Calculated properties

| compound | symmetry | system | lab value | functional | mean atomic volume [Å^3/atom] |
|---|---|---|---|---|---|
| TaNb5N3 | Cm | - | - | r2SCAN | 13 |
| monoclinic ordered In₀.₇₅Al₀.₂₅Sb₀.₆₂₅As₀.₃₇₅ | Cm, No. 8 | - | - | HSE06 | 31 |
| tetragonal Rb₂Mg₂PBi | P4mm, No. 99 | - | - | r²SCAN+D4 | 31 |
| La2Co4Sb3As | Amm2 | - | - | MACE-MPA-0 (machine-learned potential) | 20 |
| epsilon-Mn₄N | - | P = 12 GPa | Mn4N (Pm-3m) at ambient pressure: volume 11.57 Å³/atom (diffraction) | PBEsol | 10 |
| CsAcTeSe | R3m | - | - | rev-vdW-DF2 | 42 |
| tetragonal ScZrGe₂As₂ | P4mm, No. 99 | - | - | PET-MAD-S 1.6 (machine-learned potential) | 19 |
| tetragonal intermetallic Ag₂Zn₅Al | I4/mmm, No. 139 | - | - | MACE-MPA-0 (machine-learned potential) | 16 |
| rhombohedral GeSb₂Te₄ | R3m, No. 160 | (0001)-plane biaxial strain: +2% | - | LDA | 31 |
| rhombohedral ordered Cd₀.₇₅Zn₀.₂₅Se₀.₂₅Te₀.₇₅ | R3m, No. 160 | (10-10)-plane biaxial strain: -0.75% | - | Stillinger-Weber (force field) | 31 |
| Nb3Rh | Fm-3m | - | Nb3Rh (Pm-3n): volume 16.73 Å³/atom (diffraction) | BEEF-vdW | 17 |
| monoclinic InSe (indium selenide) | C2/m, No. 12 | - | - | r²SCAN+D3(BJ) | 30 |